With rev-vdW-DF2, we obtain for MgHg4Se5 (R3m) a ΔHf of -0.35 eV atom⁻¹.

With PBEsol, we obtain for monoclinic V₂Pd₈NiRu (C2/m) (+0.8% uniaxial strain along [010]) (remark: without LO-TO splitting) a maximum zone-center phonon frequency (no LO-TO splitting) of 248 cm-1.

Calculations on trigonal PbAg₂S₂ (P-3m1) with PBEsol yield a volumetric mass density of 7.591 g/cm3, a mean distance to the closest neighbouring atom of 2.673 angstrom, a unit cell dimension a of 4.203 angstrom, a unit cell dimension c of 6.963 angstrom and a mean distance d_avg of the 6 nearest atoms from the Pb site of 2.957 angstrom.

With LAK, we obtain for cubic K₂ZrWO₆ (Fm-3m) a mean atomic volume of 13.3 Å³ per atom.

With PET-OMAD-S (machine-learned potential), we obtain for monoclinic Na₂Cd₂SSe₂ (C2/m) a min. optical phonon freq. at Γ (imag. as negative) of 49.91 cm-1.

Calculations on hexagonal SiO₂ (P6₃22) with Vashishta (force field) yield a mean atomic volume of 15.1 Å³ per atom. Measurements on SiO2 (P3221) find a volume of 12.56 Å³/atom (298 K, diffraction).

Calculations on triclinic CsYIn₂I₄Br₂ (P1) (+1% uniaxial strain along [001]) with PBEsol yield a ΔE vs. the undeformed cell of 0.088 meV/atom and a longitudinal stress in uniaxial tension (+) or compression (−) of 0.059 GPa.

With r2SCAN+D3(BJ), we obtain for trigonal CsTiO₆Br (P312) (remark: doubtful) a harmonic mean of the directional hole effective masses of 3.214 m₀.

Calculations on trigonal MgZn₇O₈ (P3m1) (+3% biaxial strain in the (0001) plane) with r2SCAN yield a mean atomic volume of 12.1 Å³ per atom.

Calculations on diamond cubic Si (Fd-3m) with PET-MAD-S 1.6 (machine-learned potential) yield an average κL at 300 K of 159.6 W/m·K and a directionally averaged lattice thermal conductivity at 300 K without isotope scattering of 170.4 W/m·K. In experiments on Si (Fd-3m), the thermal conductivity is 150 W/(m K) (diamond cubic, 300 K).

With PBEsol+D3(BJ), we obtain for rhombohedral InAl₄P₃As₂ (R3m) an average electronic part of the relative permittivity of 9.329, a polarization-averaged long-wavelength refractive index of 3.054 and a birefringence Δn (ne − no) of 0.015.

Calculations on tetragonal PtZnAg₂ (P4mm) (on the lattice of PtAuAg2) with r2SCAN+SOC yield a density of states within about 0.2 eV of the Fermi energy of 0.283 states/eV per atom and a Fermi-surface average of vF of 10.18 10⁵ m/s.